DFT results

Q: What does MACE-MPA-0 (machine-learned potential) give for Cd2 Co2 La4 Zn1 [Pm] (-3% isotropic strain within the (001) plane)?
A: The volume per atom is 25 A^3/atom.

Q: What does PBEsol give for InGa2Al2P5 [I-4m2] (-3% biaxial strain in the (001) plane)?
A: The volume per atom is 21 A^3/atom.

Task: estimate the PBEsol result for Al2 Ca3 O6 [I4/mmm].
Answer: volume per atom 11 A^3/atom
Measurements on Al2 Ca3 O6 (Pm-3m) find a volume of 13.43 Å³/atom (diffraction).

Task: estimate the r2SCAN result for Mn2 Sc1 [Fd-3m] (remark: doubtful: the run may have ended in a false, metastable or unconverged electronic or spin state).
Answer: volume per atom 14 A^3/atom

Q: What does PBEsol give for Br4 Ca1 Rb2 [I4/mmm]?
A: The volume per atom is 38 A^3/atom.

Task: estimate the GFN1-xTB (tight binding) result for S2 W1 [P-6m2] (+0.75% isotropic strain within the (0001) plane) (remark: doubtful: it relaxed to a cell whose proportions differ from the given one's by over 8%).
Answer: volume per atom 18 A^3/atom
As measured, unstrained S2 W1 (R3m) has a volume of 17.74 Å³/atom (diffraction).

Q: What does PBEsol give for Al2 Pd5 Yb1 [I4/mmm]?
A: The volume per atom is 15 A^3/atom.

Q: What does PBEsol give for wadsleyite (Mg2SiO4) (under 5 GPa)?
A: The volume per atom is 9 A^3/atom.
When Mg2SiO4 (Imma) at ambient pressure is measured, the volume is 9.61 Å³/atom (diffraction).